Crystal & Symmetry & Case & Theory & Remark & Result & measured \\
\hline
KNa2Au3SbAs & R3m & - & DFT (PBEsol) & - & bulk modulus B 32 GPa & - \\
Fr2AsOCl4F & I4mm & -1.6% uniaxial strain along [001] & HSE06 hybrid DFT & - & lattice parameter a 7.231 angstrom; cell parameter along the c axis 10.59 angstrom; density 4.186 g/cm³; mean nearest-neighbor separation 2.422 angstrom; shortest O–neighbor distance in the first coordination shell 1.649 angstrom; distance from O to its farthest first-shell neighbor 1.649 angstrom & - \\
Hf4PtPd & #123 & +2.4% uniaxial strain along [001] & r2SCAN meta-GGA & - & minimum optical phonon frequency ω_min at the Γ point (imaginary modes negative) 58.33 cm-1 & - \\
yellow HgI2 & #36 & at 0.5 GPa & rVV10 & - & minimum optical phonon frequency ω_min at the Γ point (imaginary modes negative) 13.08 cm-1 & - \\
Ta2VC3 & #129 & - & DFT (PBEsol) & without LO-TO splitting & highest optical phonon frequency at Γ 751 cm-1 & - \\
PbZn3TeSSe2 & Cm & - & HSE06 hybrid DFT & - & atomic volume 26 Å3/atom & - \\
RbCsSe & #129 & - & CAM-B3LYP & - & calculated electronic band gap 5.1 eV & - \\
K2NiF4-type Ca2SiO4 & I4/mmm & - & MACE-MPA-0 (machine-learned potential) & - & atomic volume 11 Å3/atom & Ca2SiO4 (P21/c): volume = 12.37 Å³/atom (diffraction) \\